We ran LAK on YScGaAlN4 (No. 10) (remark: doubtful: it includes the strain energy of another functional's geometry) and found that its energy of mixing from YSc2AlN4 and YGa2AlN4 in the P2/m structure is 48.28 meV/atom.

When the (001) gamma-lithium aluminate surface (9.4 Å film) is calculated with DFT (PBEsol), the ionization potential is 6.34 eV.

We ran DFT (PBE) on a Sb substitutional on As (site 2 of 5) in ordered In0.2Ga0.8As (No. 8) (1 in 15) and found that its computed gap between filled and empty levels is 0.000 eV.

When a two-dimensional structure of Zr2SnPtS8 (No. 12) (2 layers) is calculated with DFT-LDA, the hole mass (harmonic mean over directions) is 1.454 m_e.

When the (100) face of ZnSnO3 (zinc metastannate) (No. 12) (6.3 Å film) is calculated with PET-MAD-S 1.6 (machine-learned potential), the surface energy is 0.72 J/m².

We ran HSE03 on In2GaAs3 (I-4m2) and found that its computed smallest direct gap is 0.436 eV.

When ZB indium phosphide is calculated with CHGNet 0.3.0 (machine-learned potential), the shear modulus (Hill average) is 15.86 GPa, the Young's modulus (Hill average) is 42.52 GPa, the elastic constant C11 is 62.52 GPa, the elastic constant C12 is 35.32 GPa, the elastic constant C44 is 17.58 GPa and the Poisson's ratio (Hill average) is 0.340. As measured, it has a shear modulus of 33 GPa, a Young's modulus of 93.8 GPa (zincblende, isotropic polycrystal average), a C11 of 102.2 GPa (single crystal, 298 K), a C12 of 57.6 GPa (single crystal, 298 K), a C44 of 46 GPa and a Poisson's ratio of 0.36.

When PbSbAsO6 (P312) is calculated with r2SCAN+rVV10, the formation energy is -1.57 eV per atom.

When the (11-20) surface of AlBN2 (R3m) (8.6 Å film) is calculated with rSCAN, the ionization potential is 5.31 eV.

When the (10-10) surface of wurtzite ZnTe (P63mc) (7.4 Å film) is calculated with SevenNet-0 (machine-learned potential), the surface energy is 0.19 J/m². In the lab, ZnTe (F-43m) shows a surface energy of 0.56 J/m² ((110) face, fracture energy, fracture experiments).

When a Sn substitutional on Ga (next to 1 Ga and 3 S) in InGa3Se3S (No. 156) (1 in 12) is calculated with DFT-LDA, the computed widest gap near the Fermi level is 0.287 eV and the computed gap between filled and empty levels is 0.000 eV.

When YAgPb (No. 189) is calculated with PET-MAD-S 1.6 (machine-learned potential), the formation energy is -0.52 eV per atom.

When the (100) ordered AlP0.6As0.4 surface (No. 44) (4.0 Å film) is calculated with HSE06@PBE, the ionization potential is 6.35 eV.

We ran optB86b-vdW on a (001) slab of PbS (lead sulfide) (about 12 Å thick, with Hg for the outermost Pb) and found that its density of states within about 0.2 eV of the Fermi level is 0.463 states/eV per atom.

When Al2GaAs3 (No. 9) is calculated with DFT (PBEsol), the hole mass (harmonic mean over directions) is 0.184 m_e.

When C15 HfFe2 is calculated with DFT-LDA, the density of states within about 0.4 eV of the Fermi level is 1.037 states/eV per atom, the spin polarisation near the Fermi level is -9.01 % and the largest spin moment on one atom is 1.657 μB.